DFT results

* ScNbSi2 (space group Pmn21, No. 31): PET-MAD-S 1.6 (machine-learned potential) formation energy -0.8 eV per atom
* CdHgSeTe (space group R3m, No. 160), +0.5% [0001] uniaxial strain: PET-OMAD-S (machine-learned potential) elastic strain energy 0.142 meV per atom, uniaxial stress σ (positive in tension) 0.278 GPa
* B2 cobalt aluminide (space group Pm-3m, No. 221), lattice parameters set to CoFe values: GGA-PBE Hill-averaged Poisson ratio 0.240, longitudinal sound speed in the polycrystalline material 7.452 km/s, polycrystalline transverse sound velocity 4.359 km/s, Debye characteristic temperature from elastic data 638.1 K; vs experimental value: unstrained CoAl (Pm-3m): Debye temperature 630 K (calorimetric, adiabatic low-temperature calorimetry)
* La3TiAl2O9 (space group Cmmm, No. 65), +1.6% (001) biaxial strain: r²SCAN DOS within ~0.4 eV of EF 0.192 states/eV per atom, degree of spin polarisation around EF 70.38 %, largest atomic spin magnetic moment 0.717 μB, elastic strain energy 5.782 meV per atom, mean in-plane stress (negative in compression) 5.309 GPa
* cubic germanium telluride (space group Fm-3m, No. 225): HSE calculated electronic band gap 0.4 eV; vs experimental value: GeTe (amorphous): optical gap 0.7 eV (amorphous)
* ZrSi3C4 (space group R3m, No. 160): GGA-PBEsol wavenumber of the lowest-lying optical phonon at the Brillouin zone centre (negative if imaginary) 47.82 1/cm
* ZrWMo4N6 (space group P3m1, No. 156): MS2 DOS within ~0.4 eV of EF 0.405 states/eV per atom
* CuI (space group P3m1), +1% biaxial strain in the (0001) plane: PBE+D3 conduction-band effective mass 0.23 mₑ; vs experimental value: unstrained CuI (F-43m): electron mass 0.33 m_e (weighted average over directions)